delafossite CuRhO2 (R-3m)
functional: HSE06 hybrid DFT
computed VBM–CBM gap: 2.25 eV
expt.: band gap 1.9 eV (3-layer polytype, powder, absorption edge in diffuse reflectance)

sigma-Ni2P2O7 (P21/c), (010) surface
functional: the study of adsorption in HSE06+D4 (starting from r2SCAN's structures)
adsorption energy of hydrogen from HSE06 with the D4 dispersion correction: 1.40 eV

LaMg₆Zn₂ (P4/mmm), (112)-oriented surface
functional: RPBE
DFT-RPBE N₂ adsorption energy: -0.18 eV

Zn₃BeSe₄ (P-43m), (211)-oriented surface
functional: r2SCAN meta-GGA
surface energy: 0.66 J/m^2

pyrochlore Sm₂Ti₂O₇
functional: HSE06 hybrid DFT
remark: 4f levels left out
computed VBM–CBM gap: 4.49 eV
expt.: band gap 3.5 eV

HfCuGeAs (P4/nmm), (113) surface
functional: r2SCAN meta-GGA
surface energy: 1.36 J/m^2

Mg₂CdSe₃ (Cc)
functional: G₀W₀@r2SCAN (with r2SCAN's spin-orbit coupling added)
computed lowest direct energy gap at the G0W0 level including spin–orbit interaction: 3.39 eV
computed direct QP gap minus fundamental QP gap (G_0W_0, SOC included): 0.00 eV

CaCd₁₅Be₈O₂₄ (P1)
functional: r2SCANh
computed energy gap including spin-orbit interaction: 2.07 eV
density: 6.30 g/cm3
energy above the lowest-energy combination of other phases: 89 meV/atom

Pt3B2 (R-3c)
functional: r2SCAN meta-GGA
shear modulus μ: 83 GPa
Young's modulus: 226 GPa

Sc₂CSe (P6₃/mmc)
functional: HSE06 hybrid DFT
ΔHf: -1.35 eV atom⁻¹

Sr4Ca3Al5 (P63/mmc)
functional: r2SCAN+rVV10
shear modulus μ: 17 GPa
Young's modulus: 42 GPa

Sr₁₁Sb₁₀ (Immm)
functional: r2SCAN meta-GGA
compression modulus: 36 GPa

CaMg₇V₈O₁₆ (P-1)
functional: HSE06 hybrid DFT
maximum magnetic moment on an individual atom: 2.19 Bohr magnetons
saturation magnetisation μ_0M_s: 0.00 T
energy of the lowest non-ferromagnetic order relative to the ferromagnetic state: -247 meV per magnetic atom

NiAs-type ScTe, (10-10)-oriented surface
functional: r2SCAN meta-GGA
remark: on (10−10), next to Sc
activation barrier Ea for NH₃(ads) dissociation calculated with the r2SCAN functional: 1.20 eV
NH₃ dissociation barrier starting from the gas-phase molecule at the r2SCAN level: 0.13 eV
r2SCAN dissociative adsorption energy of NH₃ (adjacent fragments): -1.29 eV
transition-state energy ETS for dissociative adsorption of NH₃ (r²SCAN): 0.133 eV

ZrSnSe₄ (P-3m1)
functional: r2SCAN+rVV10
magnetization M: 0.00 Bohr magnetons per atom

BaCa₂In₆O₁₂ (P-6)
functional: HSE06 hybrid DFT
computed smallest direct gap: 3.66 eV
computed energy gap including spin-orbit interaction: 3.65 eV
density: 6.63 g/cm3
energy above the lowest-energy combination of other phases: 6 meV/atom

NiIrO₄ (Cmmm)
functional: r2SCAN+U
average volume per atom: 10.4 Å³/atom

Gd2Ni2Al (Immm)
functional: r2SCAN+rVV10
remark: the magnetic order is undecided
magnetization M: 0.00 Bohr magnetons per atom

LiGe₂N₃ (Cmc2₁)
functional: DD-RSH-CAM with spin-orbit coupling
computed energy by which the lowest direct gap exceeds the band gap with the DD-RSH-CAM functional: 0.00 eV

ZrTiPd (Amm2)
functional: r2SCAN meta-GGA
shear modulus μ: 46 GPa
Young's modulus: 123 GPa

Y₂Te₃ (Fddd), temperature: 300
functional: Boltzmann equation in r2SCAN+rVV10
directionally averaged lattice thermal conductivity κL at 300 K from the r2SCAN phonon BTE: 2.89 W/(m·K)
lattice contribution to the thermal conductivity along the least conducting axis at 300 K, calculated by solving the BTE with the r²SCAN functional: 2.75 W/(m·K)
ratio of maximum to minimum directional lattice thermal conductivity at 300 K from the Boltzmann transport equation with the r2SCAN functional: 1.13
mean fractional phonon linewidth at T = 300 K from r²SCAN Boltzmann transport calculations: 0.99 %
wave-like tunneling fraction of the lattice thermal conductivity at 300 K from the Boltzmann transport equation with r2SCAN: 6.12 %

6H-CaAlSi, (10-16)-oriented surface
functional: r2SCAN meta-GGA
surface energy: 0.80 J/m^2

TiVIr₂ (Cmcm), (221)-oriented surface
functional: r2SCAN meta-GGA
work function Φ: 4.60 eV

Fe₄AlSi₃ (P4/mmm), temperature: 1600
functional: PET-MAD
thermal expansion anisotropy (α_max − α_min along the cell axes) from 300 K to 1600 K in MD with a universal potential: 1.0 10⁻⁶/K

In₃BiTe (P2₁/m)
functional: r2SCAN+rVV10
density: 7.10 g/cm3
energy above the lowest-energy combination of other phases: 81 meV/atom
E_coh per atom: 2.71 eV atom⁻¹
DOS(EF): 0.02 per eV per atom

Lu₂TiO₅ (Pnma)
functional: r2SCAN meta-GGA
average volume per atom: 12.8 Å³/atom

Nb₃SbTe₃ (P2₁/m)
functional: r2SCAN+rVV10
compression modulus: 67 GPa

NiAs-type PtBi
functional: r2SCAN meta-GGA
shear modulus μ: 32 GPa
Young's modulus: 89 GPa

ZnAs₂ (P-3m1)
functional: r2SCAN+rVV10
average volume per atom: 18.6 Å³/atom
expt.: ZnAs2 (P21/c): volume 23.29 Å³/atom (diffraction)

BaMgSi (P4/nmm), (001)-oriented surface
functional: r2SCAN meta-GGA
remark: on (001), N next to Ba, H to Ba and Si
activation barrier Ea for NH₃(ads) dissociation calculated with the r2SCAN functional: 0.69 eV
NH₃ dissociation barrier starting from the gas-phase molecule at the r2SCAN level: 0.21 eV
transition-state energy ETS for dissociative adsorption of NH₃ (r²SCAN): 0.208 eV

HgGaSbTe (R3m)
functional: r2SCAN+rVV10
magnetization M: 0.00 Bohr magnetons per atom

Y7BiV8O32 (I-4)
functional: r2SCANh
computed VBM–CBM gap: 3.69 eV